We ran GGA-PBE on Sc2InBN4 (R-3m) and found that its theoretical band gap is 1.24 eV. When SnSi3C4 (P-43m) is calculated with PET-OMat-S (machine-learned potential) (remark: without LO-TO splitting), the top optical phonon is 785 cm-1. We ran GGA-PBEsol on a two-dimensional structure of tungsten(IV) telluride and found that its density of states within about 0.2 eV of the Fermi level is 0.165 states/eV per atom. We ran GLLB-SC on Ga2BP3 (Imm2) (at 10 GPa) and found that its hole mass (harmonic mean over directions) is 0.268 m_e. We ran PET-OMAD-S (machine-learned potential) on Ta2NbPO10 (Pm) and found that its lowest optical phonon at the zone centre (negative if imaginary) is -472.2 cm⁻¹. When wurtzite indium monoarsenide (under 1 GPa) is calculated with GGA-PBE, the volume is 29.1 Å³/atom. As measured, InAs (F-43m) at ambient pressure has a volume of 27.79 Å³/atom (diffraction). We ran SevenNet-0 (machine-learned potential) on ScInAl2As4 (I4/mmm) and found that its energy of formation is -0.44 eV/atom. When TaNb2B2 (P4/mbm) (biaxial ε∥ = +1.5%, (001) plane) is calculated with revTPSS, the density of states within about 0.2 eV of the Fermi level is 0.289 states/eV per atom. When a two-dimensional structure of Sb2SeTe2 is calculated with GGA-PBE, the lattice constant a is 4.229 Å, the mean distance to the nearest neighbour is 3.008 Å, the height between the outermost atoms is 7.098 Å, the shortest distance from Sb to its first shell of neighbours is 3.001 Å and the longest distance from Sb to its first shell of neighbours is 3.036 Å. We ran PET-MAD-S 1.6 (machine-learned potential) on K2TaNbO6 (P4mm) (+0.75% uniaxial strain along [100]) and found that its energy relative to the unstrained cell is 0.672 meV/atom and its uniaxial stress, positive in tension is 2.204 GPa. When Hf3ZrN2 (Amm2) is calculated with SevenNet-l3i5 (machine-learned potential), the volume is 15.8 Å³/atom. When HfSnO4 (Cmmm) is calculated with GGA-PBEsol, the theoretical smallest direct gap is 2.291 eV.